DFT results

When TaAl (R-3m) is calculated with DFT (PBE), the elastic constant C33 is 305.0 GPa and the elastic constant C44 is 30.62 GPa.

When K₅RbS₆ (Amm2) ((100) plane strained biaxially by -3%) is calculated with DFT (PBE), the lattice constant a is 6.163 Å, the lattice constant b is 14.53 Å, the lattice constant c is 8.350 Å, the density is 2.102 g/cm³, the mean distance to the nearest neighbour is 2.660 Å and the shortest distance from K to its first shell of neighbours is 3.108 Å.

When RbAuSe (Cmcm) (+1.5% [001]/[010] shear strain) is calculated with DFT (PBE), the mean distance to the nearest neighbour is 2.803 Å, the shortest distance from Rb to its first shell of neighbours is 3.509 Å and the longest distance from Rb to its first shell of neighbours is 4.319 Å.

When Pb₂ZrTiO₆ (I4mm) is calculated with DFT (PBEsol), the volume is 13.3 Å³ per atom.

When CsBaI₃ (Pm3̄m) is calculated with SevenNet-0+D3(BJ) (machine-learned potential), the formation energy is -1.93 eV per atom.

When In₂Ga₆Se₅S₃ (P3m1) (+1.6% axial strain in the [112̄0] direction) is calculated with PBE+D3(BJ), the mean transverse strain is -0.387 %.

When ilmenite-type NaNbO3 (R-3) is calculated with DFT (PBE), the volume is 13.3 Å³ per atom. When NaNbO3 (R-3) is measured, the volume is 12.83 Å³/atom (diffraction).

When Ga₆AlP₃As₄ (R3m) (+3% axial strain in the [112̄0] direction) is calculated with DFT (PBEsol), the mean transverse strain is -0.699 %.

We ran DFT (PBEsol) on perovskite KFeF₃ (remark: not the ground state) and found that its volume is 13.6 Å³ per atom. As measured, KFeF3 (Pm-3m) has a volume of 13.98 Å³/atom (diffraction).

We ran GFN1-xTB (tight binding) on Co₄GeSi₃ (R3) and found that its volume is 11.6 Å³ per atom.

When HfTiSe₄ (P2₁/m) (P21/m site ordering, fraction of unlike pairs = 25%) is calculated with DFT (PBE), the density is 6.752 g/cm³, the mean distance to the nearest neighbour is 2.647 Å, the lattice constant a is 6.833 Å, the lattice constant b is 3.857 Å, the lattice constant c is 10.61 Å and the β of the conventional cell is 107.4 °.

We ran PET-OMat-S (machine-learned potential) on HfNb₃O₈ (C2/m) (remark: without LO-TO splitting) and found that its highest zone-center phonon is 666 cm⁻¹.

When a sheet of Mg2H2O3 (+3% biaxial strain in its plane) is calculated with DFT (PBEsol) (remark: without LO-TO splitting), the highest zone-center phonon is 3817 cm⁻¹.

When CuPt-type Ga₂AsSb (-3% axial strain in the [11̄00] direction) is calculated with DFT-LDA, the volume is 24.6 Å³ per atom.

We ran DFT (PBE) on MgCd2ZnTe4 (I-4) and found that its volume is 34.0 Å³ per atom.

We ran PBE+D3(BJ) on MgZnO₂ (R3m) and found that its volume is 12.1 Å³ per atom.